Computed values

crystal, space group, system, functional, remark, result, observed
Pd2HgAg, C2/m, -2% biaxial strain in the (010) plane, DFT-PBE, -, longest Ag–X distance (X = first-shell neighbor) 3.079 Å; strain perpendicular to the (010) plane 3.143 %, -
silica (SiO2), No. 180, under uniaxial strain of +0.5% in the [0001] direction, PBE0@PBE, -, theoretical minimum direct band gap 8.306 eV, "unstrained SiO2 (P42/mnm): optical gap = 8.75 eV (single crystal, 290 K, optical absorption threshold)"
karelianite (vanadium(III) oxide), -, -, PBEsol+U, -, net magnetic moment μ 0.80 μ_B/atom, -
Ga2In2NAs3, No. 6, ε_biax = +1% in the (100) plane, DFT (LDA), -, strain energy 2.001 meV atom⁻¹; average in-plane stress (tensile positive) 1.479 GPa, -
Cs2Rb2PI, No. 166, -, DFT (LDA), doubtful, stiffness matrix element C44 4.40 GPa; Poisson's ratio (Voigt–Reuss–Hill average) 0.344; longitudinal sound velocity v_l (polycrystalline) 2.139 km/s; polycrystalline transverse sound velocity 1.042 km/s; Debye temperature from elastic constants 94.88 K, -
α-LiAlO2, R-3m, -, DFT-PBE, -, electron band mass 0.50 m_e, -
B2NSb, No. 156, -, DFT-PBEsol, -, cell volume per atom 11.7 Å³/atom, -
nickel (Ni), -, ε_biax = +1.6% in the (111) plane, EAM (force field), -, cell volume per atom 11.2 Å³/atom, unstrained Ni (Fm-3m): volume = 10.94 Å³/atom (diffraction)
Ni3Co3FePt, No. 99, -, DFT-PBEsol, -, cell volume per atom 11.2 Å³/atom, -
Al2CrN3, No. 59, -, DFT-PBE, not the ground state, highest spin moment of any atom 2.788 μB, -
TiCr5La3O14, No. 150, -, PBE+U, -, net magnetic moment μ 0.65 μ_B/atom, -
ScZnTlC2, P-4m2, on the lattice of ScZnInC2, WC, doubtful, electronic density of states near the Fermi level (within about 0.2 eV) 0.166 states/eV per atom, -
1T-PtSe2, P-3m1, -, DFT-PBEsol, -, electronic density of states near the Fermi level (within about 0.2 eV) 0.244 states/eV per atom, -
beta-brass (ZnCu), -, -, DFT (LDA), -, electronic density of states near the Fermi level (within about 0.2 eV) 0.236 states/eV per atom; ⟨v_F⟩ 13.70 10⁵ m/s, -
Ti2PbCaO6, No. 123, -, PBEsol+U, doubtful, orientationally averaged effective hole mass (harmonic average) 1.387 m_e, -
Cr2CdB2O7, No. 31, -, DFT-r2SCAN, -, highest spin moment of any atom 2.900 μB, -
BiSbS3, No. 5, ε_biax = +3% in the (001) plane, DFT-PBEsol, -, cell volume per atom 25.7 Å³/atom, -
cadmium bromide (CdBr2), -, 2D sheet, DFT-PBEsol, -, theoretical band gap 3.30 eV, -
Ga6P3As2Sb, No. 8, -, GFN1-xTB (tight binding), -, cell volume per atom 23.9 Å³/atom, -
TaHfO4, No. 115, -, MACE-MPA-0 (machine-learned potential), -, formation energy -3.12 eV/atom, -
GaCuOTe, No. 156, pressure: 3 GPa, MACE-MPA-0 (machine-learned potential), -, cell volume per atom 18.4 Å³/atom, -
Nb2LiKO6, No. 146, -, DFT-PBEsol, -, cell volume per atom 12.4 Å³/atom, -
TaNSe, No. 14, -, DFT-PBE, -, formation energy -0.80 eV/atom, -
α-molybdenum diboride, -, "(0001)-plane biaxial strain: -3%, cell clamped out of plane", BLYP, without LO-TO splitting, highest phonon wavenumber at q = 0 (without LO–TO splitting) 910 cm⁻¹, -
HfZrMo2Si2, Pmc21, +0.8% biaxial strain in the (001) plane, DFT-r2SCAN, -, longest Mo–X distance (X = first-shell neighbor) 2.746 Å; strain perpendicular to the (001) plane -0.639 %, -
Ga3InP3Sb, No. 25, -, PET-OMat-S (machine-learned potential), -, formation energy -0.26 eV/atom, -
MgZn7O8, Pm, -, DFT-PBEsol, -, a 5.608 Å; length of lattice vector b 3.247 Å; lattice constant c 10.42 Å; crystallographic density D_x 5.339 g cm⁻³; mean distance to the closest neighbouring atom 1.971 Å; interaxial angle β in the conventional cell 90.00 degrees, -
HfSi2O6, C222, -, DFT-PBE, -, longest Si–X distance (X = first-shell neighbor) 1.631 Å, -
TiSnSr2O6, No. 225, pressure: 10 GPa, rigid-ion Morse (force field), -, cell volume per atom 12.1 Å³/atom, -
HfSn2SiO8, No. 5, -, DFT-PBE, doubtful, orientationally averaged effective hole mass (harmonic average) 7.476 m_e, -
PtSnTe4, No. 10, ε_biax = -3% in the (010) plane, DFT (LDA), doubtful, electronic density of states near the Fermi level (within about 0.2 eV) 0.392 states/eV per atom, -
TaNbS5, I4mm, -, SCAN, -, electronic density of states near the Fermi level (within about 0.2 eV) 0.410 states/eV per atom, -